DFT results

C14H12N4S2F2 (P-1, no. 2)
functional: HSE06+D3
calculated direct band gap: 3.90 eV
ρ: 1.57 g/cm^3
energy above the lowest-energy combination of other phases: 288 meV atom⁻¹

LaPS (Pnma, no. 62)
functional: a photovoltaic cell's simulation (drift-diffusion, with HSE06's gap and AMSET on r2SCAN's bands)
optical-to-electrical conversion efficiency under 520 nm laser irradiation: 7.5 %
FF under 520 nm laser irradiation: 62 %
Jsc/Pin (520 nm laser): 395 mA/W
open-circuit voltage (VOC) at a laser wavelength of 520 nm: 0.31 V

Ba3Si4P6 (P21/m), (001) surface
functional: r²SCAN
surface energy: 0.7 J m⁻²

Ti4GaC3 (P6_3/mmc, no. 194)
functional: r²SCAN
E_f: -0.9 eV atom⁻¹

Y2MgO (R-3m)
functional: r²SCAN
net magnetization: 0.0 Bohr magnetons per atom

Mo15Se19 (P6_3/m, no. 176)
functional: r²SCAN
rigidity modulus: 18 GPa
Young's modulus: 47 GPa

CoAl2O4 (Fd-3m), start: HSE06
functional: G₀W₀@HSE06
Eg (G0W0/HSE06): 6.14 eV
minimum direct quasiparticle gap within a single spin channel (G_0W_0, HSE06 starting point): 6.49 eV
exchange splitting of the conduction band minimum from G0W0 on top of HSE06: 0.00 eV
valence band edge spin splitting (HSE06+G0W0): 0.00 eV
experiment: CoAl2O4 (Fd-3m): band gap = 3.9 eV (powder, nanostructure, diffuse reflectance)

Ca6ZrS8 (Fm-3m), (210) surface
functional: r²SCAN
surface energy: 0.8 J m⁻²